{"compound": "tetragonal CsAuCl3 perovskite", "space_group": "I4/mmm", "method": "vdW-DF2", "volume [Å³ per atom]": 33.0, "lab value": "volume 30.49 Å³/atom (diffraction)"}
{"compound": "CrBr3", "space_group": "R-3", "method": "r2SCAN", "volume [Å³ per atom]": 28.2, "lab value": "volume 25.74 Å³/atom (diffraction)"}
{"compound": "Ca3Cr2Si3O12 garnet", "method": "PBE+U", "volume [Å³ per atom]": 11.2, "lab value": "volume 10.79 Å³/atom (diffraction)"}
{"compound": "MoOCl2", "space_group": "C2/m", "method": "revPBE+D3", "volume [Å³ per atom]": 18.7}